Computed values

When the (11-20) face of CrMoCN (P-3m1) (6.9 Å film) is calculated with r2SCAN+rVV10 (remark: doubtful), the density of states within about 0.2 eV of the Fermi energy is 0.406 states/eV per atom and the spin polarization near E_F is 17.24 %.

We ran PBEsol on the Va_N⁰ defect (next to 4 Ga) in ordered In0.5Ga0.5N (P-4m2) (32-atom cell) (remark: doubtful) and found that its net spin magnetic moment per cell is 0.117 Bohr magnetons and its largest on-site spin moment is 0.004 Bohr magnetons.

When Mg3Y3Pt2Al (P-62m) is calculated with PET-OMAD-S (machine-learned potential), the lowest zone-center optical phonon frequency (negative if imaginary) is 77.48 cm^-1.

We ran PBEsol on Co2NiAl5 (I4mm) and found that its lowest zone-center optical phonon frequency (negative if imaginary) is 99.13 cm^-1.

We ran HSE06 on the La_Sr defect in Sr2VNbO6 (C2/m) (1 in 6) (remark: doubtful: it includes the strain energy of another functional's geometry) and found that its substitution energy E_sub is -0.76 eV.

We ran vdW-DF-cx on the (001) surface of rock-salt InSe (Fm-3m) (17.4 Å film) and found that its vacuum work function is 4.37 eV. When InSe (R3m) is measured, the work function is 4.5 eV ((001) face, XPS secondary-electron cutoff).

We ran vdW-DF2 on the Ga_Zn defect in Cu4ZnAl (C2/m) (1 in 6) (remark: doubtful: it includes the strain energy of another functional's geometry) and found that its substitution energy E_sub is 0.23 eV.

When the (100) face of indium(III) tungstate (Pbcn) (13.5 Å film) is calculated with HSE06, the surface formation energy is 0.34 J/m2.

We ran PBEsol on a neutral Cd vacancy (site 2 of 2) in Mg2Cd2Zn3O7 (R3m) (42-atom cell) (remark: doubtful: the moment doesn't fit the electron count, so bands are partly filled on this k-mesh) and found that its theoretical widest DOS gap near the Fermi level E_F is 0.281 eV and its theoretical highest occupied to lowest unoccupied eigenvalue gap is 0.000 eV.

We ran sX-LDA on CsBiSTe (R3m) (remark: doubtful) and found that its directional harmonic mean hole mass ⟨1/m_h*⟩⁻¹ is 0.646 m_e.

When the (010) face of Zr3TiVN5 (Imm2) (8.9 Å film) is calculated with PBEsol (remark: not the ground state; doubtful), the surface formation energy is 1.45 J/m2.

When the Va_Al⁰ defect (site 1 of 2) in HgAl2S4 (I-4) (35-atom cell, from the pure elements) is calculated with r²SCAN, the E_form is 7.21 eV.

We ran PET-OMAD-S (machine-learned potential) on Zr2TaGe2 (P4/mbm) and found that its E_form is -0.79 eV/atom.

We ran PBEsol on the (100) face of Zr2Zn3 (P4/mbm) (12.9 Å film) and found that its vacuum work function is 3.43 eV.

When a nanosheet of tungsten telluride (P-6m2) (1 layer) is calculated with HISS+SOC, the theoretical lowest direct bandgap is 1.067 eV.

When the Va_Li⁰ defect in LiMnAsO5 (P-1) (32-atom cell) is calculated with r²SCAN, the mean outward displacement of first-shell atoms from the defect site is 0.076 angstrom and the maximum host-atom displacement Δr_max is 0.134 angstrom.

We ran HSE03 on CoPd2PtNi8B4 (Cm) and found that its density of states within about 0.4 eV of the Fermi energy is 0.441 states/eV per atom, its spin polarization near E_F is -20.73 % and its largest on-site spin moment is 2.357 Bohr magnetons.

We ran HISS+SOC on the (110) face of In2PBi (I-42d) (4.5 Å film) and found that its EA is 3.44 eV.

When the (010) face of Ba2Pt2In (C2/c) (9.3 Å film) is calculated with HISS, the vacuum work function is 2.67 eV.

When the (010) face of VNbO4 (C2/c) (10.0 Å film) is calculated with r²SCAN (remark: doubtful: the cell isn't fully relaxed), the largest on-site spin moment is 1.584 Bohr magnetons.

We ran PBEsol on Sc2GeSe (R-3m) and found that its unit-cell edge length a is 3.820 angstrom, its cell parameter along the c axis is 19.09 angstrom, its density ρ is 4.988 g/cc, its average nearest-neighbor distance is 2.702 angstrom and its average distance from Ge to its 6 nearest neighbors is 2.684 angstrom.

When the Va_O⁰ defect (site 2 of 2) in YLuSc2O6 (R3) (40-atom cell) is calculated with r²SCAN, the mean outward displacement of first-shell atoms from the defect site is 0.032 angstrom and the maximum host-atom displacement Δr_max is 0.048 angstrom.

We ran r²SCAN on the C_i⁰ defect in TiTaRu6 (P4/mmm) (32-atom cell) and found that its maximum host-atom displacement Δr_max is 0.154 angstrom.

When the Va_Mn⁰ defect in a sheet of manganese disulphide (36-atom cell) is calculated with mBEEF, the vacuum work function is 6.33 eV.

We ran r2SCAN+rVV10 on the Va_Se⁰ defect (site 1 of 4) in Sc2GeSe4 (R3m) (28-atom cell) and found that its mean outward displacement of first-shell atoms from the defect site is -0.107 angstrom and its maximum host-atom displacement Δr_max is 0.236 angstrom.

When Ca4Ir (I41/amd) is calculated with PET-MAD-S 1.6 (machine-learned potential), the E_form is -0.27 eV/atom.

When In5AlP5As (Cm) is calculated with HSE06, the unit-cell edge length a is 13.73 angstrom, the b-axis lattice constant is 4.144 angstrom and the cell parameter along the c axis is 11.72 angstrom.

We ran r²SCAN on the N_C defect in Mo5Ge3C (P6_3/mcm) (1 in 4) and found that its unit-cell edge length a is 7.420 angstrom, its cell parameter along the c axis is 5.291 angstrom, its average distance from the dopant site to its 6 nearest neighbors is 2.131 angstrom and its ΔV/V (per-atom volumes) is -0.086 %.

When the (010) face of Ti3Ir2NiInAl2 (Amm2) (12.5 Å film) is calculated with HSE06, the vacuum work function is 4.31 eV.

When the Pb_Ag defect (site 2 of 2) in Ag3NbSe2Te2 (Cmm2) (1 in 12) is calculated with r²SCAN, the unit-cell edge length a is 9.058 angstrom, the b-axis lattice constant is 9.159 angstrom, the cell parameter along the c axis is 6.212 angstrom, the average distance from the dopant site to its 4 nearest neighbors is 3.012 angstrom and the ΔV/V (per-atom volumes) is 2.550 %.

We ran rev-vdW-DF2 on the Si_Sb defect in BaRh2Sb (R-3m) (1 in 8) (remark: doubtful: it includes the strain energy of another functional's geometry) and found that its substitution energy E_sub is -0.49 eV.

When a (110) thin film of Hf2Au3 (about 7 Å thick) is calculated with PBEsol, the vacuum work function is 4.41 eV.